{"compound": "AuPbCl3", "space_group": "Pm, #6", "method": "r²SCAN", "ΔE_f [eV/atom]": -0.87}
{"compound": "BaRuFeS6", "space_group": "P-6m2, #187", "method": "r²SCAN", "density of states within about 0.2 eV of the Fermi energy [states/eV per atom]": 0.270}
{"compound": "Sn2SiGe3", "space_group": "Imm2, #44", "method": "GGA-PBEsol", "ΔE_f [eV/atom]": 0.09}
{"compound": "Hf6PtAl2", "space_group": "P-62m, #189", "method": "r²SCAN", "volume per atom [Å³ per atom]": 20.1}
{"compound": "HfMnCoRh", "space_group": "F-43m", "method": "GGA-PBEsol", "volume per atom [Å³ per atom]": 14.3}
{"compound": "Zn2SnSe4", "space_group": "P-42m", "method": "PBEsol+U", "volume per atom [Å³ per atom]": 24.6}
{"compound": "CaLuS2", "space_group": "P4/mmm", "method": "r²SCAN", "compression modulus [GPa]": 86}
{"compound": "RuPSe", "space_group": "P21/c, #14", "method": "GGA-PBEsol", "remark": "without LO-TO splitting", "highest optical phonon frequency at Γ [cm⁻¹]": 392}
{"compound": "RuSe2", "space_group": "P42/mnm, #136", "method": "MACE-MPA-0 (machine-learned potential)", "volume per atom [Å³ per atom]": 20.6, "experimental value": "RuSe2 (Pa-3): volume 17.41 Å³/atom (diffraction)"}
{"compound": "2-MnP4", "space_group": "P-1", "system": "+2% biaxial strain in the (010) plane", "method": "GGA-PBEsol", "lowest optical phonon frequency at Γ (imaginary shown as negative) [cm⁻¹]": 160.9}
{"compound": "Rb3Ag3Sb2", "space_group": "R-3m", "method": "GGA-PBEsol", "remark": "without LO-TO splitting", "highest optical phonon frequency at Γ [cm⁻¹]": 203}
{"compound": "ordered BeS0.5Se0.5", "space_group": "P-4m2, #115", "system": "+1.6% axial strain in the [110] direction", "method": "r²SCAN", "lattice constant a [angstrom]": 3.572, "length of lattice vector c [angstrom]": 4.996, "crystal density [g cm⁻³]": 3.364, "⟨d_NN⟩ [angstrom]": 2.161, "shortest Be nearest-neighbour distance [angstrom]": 2.141, "longest Be bond length in the first coordination shell [angstrom]": 2.218}
{"compound": "Sn5C", "space_group": "I-4m2", "method": "r²SCAN", "crystal density [g cm⁻³]": 5.963, "⟨d_NN⟩ [angstrom]": 2.572, "lattice constant a [angstrom]": 4.228, "length of lattice vector c [angstrom]": 18.87, "⟨d⟩ from the Sn site to its 4 NNs [angstrom]": 2.705}
{"compound": "VPt", "space_group": "Pm-3m, #221", "method": "LDA+SOC", "density of states within about 0.2 eV of the Fermi energy [states/eV per atom]": 1.870, "largest local magnetic moment (spin contribution) [μ_B]": 1.298, "maximum absolute site-resolved orbital moment m_orb [μ_B]": 0.070}
{"compound": "MgSc2SnN4", "space_group": "I-42m", "method": "GGA-PBEsol", "stiffness matrix element C13 [GPa]": 118.6, "stiffness matrix element C33 [GPa]": 169.3, "stiffness matrix element C44 [GPa]": 67.97, "ν_VRH": 0.346, "aggregate compressional wave velocity V_P [km/s]": 6.809, "polycrystalline transverse sound velocity [km/s]": 3.306}
{"compound": "SrLaBiS", "space_group": "R3m, #160", "method": "r²SCAN", "CBM effective mass [m_0]": 0.30}
{"compound": "rhombohedral KNbO3", "system": "+1.5% uniaxial deformation along [1-100], cell otherwise fixed", "method": "GGA-PBEsol", "remark": "without LO-TO splitting", "highest optical phonon frequency at Γ [cm⁻¹]": 568, "experimental value": "unstrained KNbO3 (R3m): highest zone-centre phonon 600 cm⁻¹ (A1(TO) frequency)"}
{"compound": "ordered Cs0.5K0.5Br", "space_group": "Fm-3m, #225", "method": "GGA-PBEsol", "static k value": 10.2}
{"compound": "Ga3NP2", "space_group": "I-4m2, #119", "system": "-3% axial strain in the [001] direction", "method": "GGA-PBEsol", "volume per atom [Å³ per atom]": 16.6}
{"compound": "CsBr", "space_group": "P63/mmc, #194", "system": "initialized in the P63/mmc phase", "method": "r²SCAN", "remark": "without LO-TO splitting", "highest optical phonon frequency at Γ [cm⁻¹]": 92, "experimental value": "CsBr (Pm-3m): highest zone-centre phonon 76.39 cm⁻¹ (measured phonon dispersion)"}
{"compound": "antifluorite Ca2Sn", "method": "optB86b-vdW", "lowest optical phonon frequency at Γ (imaginary shown as negative) [cm⁻¹]": 147.1}
{"compound": "La6Tl3In", "space_group": "Pmm2", "method": "PET-OMAD-S (machine-learned potential)", "ΔE_f [eV/atom]": -0.44}
{"compound": "NbMo2SiC4", "space_group": "P3m1, #156", "method": "optB86b-vdW", "volume per atom [Å³ per atom]": 12.3}
{"compound": "Al2SnTe", "space_group": "I-42d", "method": "r²SCAN", "volume per atom [Å³ per atom]": 30.3}